Computed values

| Crystal | Symmetry | System | Theory | Remark | Result | expt. |
|---|---|---|---|---|---|---|
| TaNbP2 | Pc | - | DFT-r2SCAN | - | energy of formation -1.07 eV/atom | - |
| HfPtAl | P6̄2m | Ag-on-Pt substitution (AgPt) (next to 3 Al and 6 Hf), 1 out of 9 | DFT (LDA) | doubtful: it includes the strain energy of another functional's geometry | substitution energy 2.40 eV | - |
| NbSe2 | P63/mmc | Mn substituting for Nb (site 2 of 2), 1 in 12 | rev-vdW-DF2 | - | lattice constant a 3.436 Å; lattice constant c 25.01 Å; mean distance from the doped site to its 6 nearest neighbours 2.482 Å; change in volume per atom -0.609 % | - |
| ScInGaN₃ | C2/m | Sn-on-Ga substitution (SnGa) (site 1 of 2), 1 out of 4 | DFT (LDA) | doubtful: it includes the strain energy of another functional's geometry | substitution energy 1.69 eV | - |
| (101) Pd₅Cu₄ surface | I4/mmm | 6.7 Å thin film | DFT-HSE06 | - | calculated band gap 0.00 eV | - |
| hexagonal close-packed Sn | - | - | DFT-PBEsol | - | volume 26.1 Å³/atom | Sn (I41/amd): volume 27.05 Å³/atom (diffraction) |
| HfTi₃C₂ | P3̄m1 | - | DFT-PBEsol | - | energy of formation -0.66 eV/atom | - |
| CaScBi₂ | R3̄m | - | DFT-PBEsol | - | lowest optical phonon at the zone centre (negative if imaginary) 74.81 cm⁻¹ | - |
| PtPd3Te2Se6 | P1 | - | PET-MAD-S 1.6 (machine-learned potential) | doubtful: it includes the strain energy of another functional's geometry | energy of mixing from PtPd3Te8 and PtPd3Se8 in the C2/m structure -0.128 meV/atom | - |
| Mg₁₄ZnGa | P6̄m2 | - | DFT-HSE06 | - | density of states within about 0.4 eV of the Fermi level 0.319 states/eV per atom | - |
| Cd₃SnS₄ | P4/mmm | neutral Sn-on-Cd antisite defect (SnCd) (site 2 of 2), vs. pure elements, 32 atoms/cell | OFR2 | doubtful: it includes the strain energy of another functional's geometry | defect formation energy 0.53 eV | - |
| SrCO3 | Ama2 | (110) surface, 5.4 Å film | r²SCAN+D4 | - | ionization energy 5.97 eV | - |
| Zr4ZnC2Bi | P-6m2 | neutral C vacancy, 32-atom cell | HSEsol | - | density of states within about 0.4 eV of the Fermi level 0.439 states/eV per atom | - |
| BaAl2Te4 | P4/nbm | (100) surface, 8.4 Å film | BLYP+D3 | - | electron affinity 2.76 eV | - |
| (100) Pd₃Au₂AgSn₆ surface | C2/m | 19.8 Å thin film | DFT-HSE06 | - | work function 4.41 eV | - |
| (100) Co₃Pt₄Ni surface | I4/mmm | 3.8 Å thin film | DFT-HSE06 | - | density of states within about 0.2 eV of the Fermi level 0.265 states/eV per atom; spin polarisation near the Fermi level -39.82 %; largest spin moment on one atom 2.566 μB | - |